Task: estimate the r2SCAN+rVV10 result for orthorhombic lutetium bismuth chloride (LuBiCl<sub>6</sub>) in Pmn2<sub>1</sub>.
Answer: ΔE<sub>f</sub> -1.88 eV/atom

Q: What does DFT (r2SCAN) give for rhombohedral lanthanum yttrium nitride (LaYN<sub>2</sub>) in R-3m?
A: The total magnetic moment per atom is 0.00 μ_B/atom.

Task: estimate the r2SCAN with spin-orbit coupling in second variation result for tetragonal Fe<sub>2</sub>Ir<sub>2</sub>Al intermetallic in I4/mmm.
Answer: orbital magnetic moment of the most magnetic atom (r2SCAN) 0.060 μ_B

Task: estimate the DFT (PBE) result for Fe2O3 in P3121.
Answer: largest atom-resolved magnetic moment 3.14 μ_B, magnetic polarization J 0.00 T and FM stabilisation energy against the most favourable competing order -649 meV per magnetic atom
Experiment gives Fe2O3 (cubic spinel, Fd-3m) a saturation magnetisation of 0.503 T (approximate, acicular particles). Experiment gives Fe2O3 (α, corundum, R-3c) an ordered moment of 5 μB (for Fe).

Q: What does DFT (r2SCAN) give for tetragonal rubidium bismuth fluoride (RbBiF<sub>4</sub>) in I4<sub>1</sub>md?
A: The crystal density is 5.56 g/cm3, the decomposition energy (negative if stable) is 37 meV atom⁻¹ and the energy of cohesion is 3.83 eV/atom.
Experiment gives RbBiF4 (Fm-3m) a density of 6.3 g/cm³.

Q: What does PBEsol+DMFT at 600 K with a fixed double counting, paramagnetic give for monoclinic Mn<sub>2</sub>Ba<sub>2</sub>CP<sub>2</sub> in C2/m (double counting: fixed, kelvin: 600)?
A: The charge gap of the paramagnetic DMFT solution is 0.0 eV, the largest long-lived local moment of the paramagnet along a single axis from dynamical mean-field theory is 3.4 μ_B and the largest equal-time local moment along one axis in DMFT is 3.56 μ_B.

Task: estimate the DFT (r2SCAN) result for hexagonal titanium beryllium phosphide (TiBe<sub>2</sub>P<sub>2</sub>) in P6<sub>3</sub>/mmc.
Answer: theoretical band gap 0.00 eV

Task: estimate the r2SCAN+U result for monoclinic sodium chromium tungsten oxide (NaCrW<sub>2</sub>O<sub>8</sub>) in P2/c.
Answer: V/N 11.6 Å³ per atom

Task: estimate the DFT (PBE) result for BaGd2PdO5 in P4/mbm.
Answer: V/N 14.6 Å³ per atom
As measured, it has a volume of 14.25 Å³/atom (diffraction).

Q: What does hybrid DFT (HSE06) give for Na3Mg2PBr4 in R-3m?
A: The theoretical smallest direct gap is 3.48 eV.

Task: estimate the hybrid DFT (HSE06) result for CsAcHgTe3 in Cmcm.
Answer: theoretical smallest direct gap 1.83 eV

Q: What does DFT (r2SCAN) give for tetragonal IrPt<sub>3</sub>Zn<sub>4</sub> intermetallic in I4/mmm?
A: The modulus of rigidity is 58.5 GPa and the Young's modulus (Y) is 160 GPa.

Q: What does DFT (r2SCAN) give for triclinic lithium lanthanum tungsten oxide (Li<sub>3</sub>La<sub>3</sub>W<sub>2</sub>O<sub>12</sub>) in P1?
A: The V/N is 12.3 Å³ per atom.

Task: estimate the DFT (r2SCAN) result for tetragonal cobalt metavanadate in I4/mmm.
Answer: crystal density 1.78 g/cm3, decomposition energy (negative if stable) 27 meV atom⁻¹ and energy of cohesion 5.67 eV/atom

Q: What does DFT (r2SCAN) give for FeNiSb4 in P2/m?
A: The largest atom-resolved magnetic moment is 1.47 μ_B, the magnetic polarization J is 0.00 T, the magnitude of the spin polarisation P at the Fermi energy is 0.0 % and the FM stabilisation energy against the most favourable competing order is -14 meV per magnetic atom.

Q: What does PBE+U fit to orders, Monte Carlo give for monoclinic manganese fluoride (Mn<sub>2</sub>F<sub>5</sub>) in C2/m (transition: Néel)?
A: The T_N from exchange constants fitted to spin-configuration energies is 164 K.
Experiment gives Mn2F5 (phase not stated) a Néel temperature of 54 K (magnetic measurements).

Task: estimate the r2SCAN+rVV10 result for CsHg4BrCl4 in C2/m.
Answer: total magnetic moment per atom 0.00 μ_B/atom

Q: What does DFT (r2SCAN) give for SrMgPt in Pnma?
A: The ΔE<sub>f</sub> is -0.79 eV/atom.

Q: What does DFT (r2SCAN) give for hexagonal lithium barium fluoride in P6<sub>3</sub>/mmc?
A: The crystal density is 5.27 g/cm3, the decomposition energy (negative if stable) is 24 meV atom⁻¹ and the energy of cohesion is 5.02 eV/atom.
As measured, LiBaF3 (Pm-3m) has a density of 5.2 g/cm³.

Task: estimate the PBEsol+DMFT at 600 K result for 4H-CrBaO<sub>3</sub> in P6<sub>3</sub>/mmc.
Answer: minimum of the magnetic-ion character at the VBM and at the CBM (DMFT, 0 if gapless or if the gap is set by a wide band) 0.0 % and average long-lived magnetic moment of the Cr atoms from DMFT 1.7 μ_B

Q: What does DFT (PBE) give for hexagonal lithium iodide in P6<sub>3</sub>mc?
A: The bulk modulus is 15 GPa.
Measurements on LiI (rocksalt, Fm-3m) find a bulk modulus of 17.27 GPa (298 K, isothermal, from compiled elastic constants).

Task: estimate the DFT (r2SCAN) result for hexagonal NaYPb intermetallic in P6<sub>3</sub>/mmc.
Answer: V/N 27.6 Å³ per atom

Task: estimate the DFT (r2SCAN) result for Ce3Sn in Pm-3m.
Answer: total magnetic moment per atom 1.25 μ_B/atom

Task: estimate the a test of r2SCAN's magnetic order (no splitting calculated) result for orthorhombic PbCuAsO<sub>5</sub>H in Pnma.
Answer: HSE06-calculated average altermagnetic (AM) splitting of opposite-spin bands 0.000 eV

Task: estimate the DFT (r2SCAN) result for RbCoCl3 in Pm-3m.
Answer: total magnetic moment per atom 0.00 μ_B/atom

Q: What does DFT (r2SCAN) give for cubic strontium lutetium tantalum oxide (Sr<sub>2</sub>LuTaO<sub>6</sub>) in Fm-3m?
A: The total magnetic moment per atom is 0.00 μ_B/atom.

Task: estimate the DFT (r2SCAN) result for hexagonal gadolinium nickel phosphide (GdNiP) in P6<sub>3</sub>/mmc.
Answer: crystal density 7.94 g/cm3, energy of cohesion 5.31 eV/atom and total density of states (TDOS) at E<sub>F</sub> 0.37 per eV per atom

Task: estimate the DFT (r2SCAN) result for orthorhombic uranium platinum gallium germanide (UPt<sub>2</sub>GaGe) in Cmme.
Answer: largest atom-resolved magnetic moment 2.52 μ_B, magnetic polarization J 0.00 T, magnitude of the spin polarisation P at the Fermi energy 0.0 % and FM stabilisation energy against the most favourable competing order -5 meV per magnetic atom

Task: estimate the DFT (r2SCAN) result for hexagonal V<sub>3</sub>CsSb<sub>4</sub>As in P6/mmm.
Answer: V/N 27.0 Å³ per atom

Q: What does DFT (r2SCAN) give for tetragonal ScFeGa<sub>5</sub> intermetallic in P4/mmm?
A: The crystal density is 6.58 g/cm3, the decomposition energy (negative if stable) is -18 meV atom⁻¹, the energy of cohesion is 3.63 eV/atom and the total density of states (TDOS) at E<sub>F</sub> is 0.26 per eV per atom.

Q: What does DFT (r2SCAN) give for hexagonal YZnGa intermetallic in P6<sub>3</sub>/mmc?
A: The ΔE<sub>f</sub> is -0.64 eV/atom.

Task: estimate the DFT (PBE) result for orthorhombic lanthanum osmium iridium boride (La<sub>2</sub>Os<sub>2</sub>Ir<sub>3</sub>B<sub>4</sub>) in Fmmm.
Answer: crystal density 13.18 g/cm3, energy of cohesion 7.16 eV/atom and total density of states (TDOS) at E<sub>F</sub> 0.50 per eV per atom